Simulation summary

Within DFT-PBEsol, Zr2AuC (Cmcm) is found to have a V/N of 16.2 Å^3/atom.

Within DFT-PBEsol, ZrAuZn2 (F-43m, cubic) is found to have a V/N of 16.6 Å^3/atom.

NiC2N2S2 (C2/m) was studied in rev-vdW-DF2, where its V/N equals 15.5 Å^3/atom. In experiments on it, the volume is 15.96 Å³/atom (2 K, diffraction).

Within DFT-PBEsol, V2CrPd (Ama2, orthorhombic) is found to have a V/N of 13.1 Å^3/atom.

lautite (CuAsS) (Pnma, orthorhombic) was studied in SevenNet-0 (machine-learned potential), where its V/N equals 19.8 Å^3/atom. When CuAsS (Pnma) is measured, the volume is 19.37 Å³/atom (diffraction).

MnRuIn2Sn2 (P4212) was studied in MACE-MPA-0 (machine-learned potential), where its V/N equals 20.2 Å^3/atom.

K2AgBr5 (I4mm, tetragonal) was studied in DFT-r2SCAN, where its V/N equals 33.3 Å^3/atom.

Pd3Te3Se (Cm, monoclinic) was studied in DFT-PBEsol, where its V/N equals 21.8 Å^3/atom.

TaV3Pt8Ni4 (I222, orthorhombic) was studied in MACE-MPA-0 (machine-learned potential), where its V/N equals 14.1 Å^3/atom.

Within MACE-MPA-0 (machine-learned potential), BaN3Br (P21/m, monoclinic) is found to have a V/N of 21.5 Å^3/atom.

rhombohedral KO3I was studied in DFT-r2SCAN, where its V/N equals 17.6 Å^3/atom. Measurements on KO3I (P1) find a volume of 17.76 Å³/atom (diffraction).

BaSr3Ir8Cu2Sb6 (Fmm2, orthorhombic) was studied in DFT-r2SCAN, where its V/N equals 21.2 Å^3/atom.

V6AlFeN2 (Amm2, orthorhombic) was studied in DFT-PBEsol, where its V/N equals 11.2 Å^3/atom.

RuRh4Al5 (P4/mmm) was studied in PET-OMAD-S (machine-learned potential), where its V/N equals 13.1 Å^3/atom.

Within r2SCAN+rVV10, Al2InAs3 (Cmc21, orthorhombic) is found to have a V/N of 24.3 Å^3/atom.

Within HSE06+D3, ZrSOI2 (P-1, triclinic) is found to have a V/N of 29.2 Å^3/atom.

YSi (Cmcm, orthorhombic) was studied in r2SCAN+D3(BJ), where its V/N equals 21.5 Å^3/atom.

AgSn (I4/m, tetragonal) was studied in PET-OMat-S (machine-learned potential), where its V/N equals 23.1 Å^3/atom.

Nb5Al (Cmmm, orthorhombic) was studied in DFT-PBEsol, where its V/N equals 17.2 Å^3/atom.

Pd2Pt6Si (Immm, orthorhombic) was studied in SOGGA, where its V/N equals 14.4 Å^3/atom.

Within DFT-r2SCAN, Zn2GaNO2 (Cmc21) is found to have a V/N of 11.8 Å^3/atom.

Within HSE06+D3, Sn2SiGeS4Se4 (P1) is found to have a V/N of 22.9 Å^3/atom.

Within DFT-HSE06, Ga2AlNP2 (I-4m2, tetragonal) is found to have a V/N of 17.0 Å^3/atom.

Within MACE-MPA-0 (machine-learned potential), V2Pd3 (I4/mmm, tetragonal) is found to have a V/N of 14.6 Å^3/atom.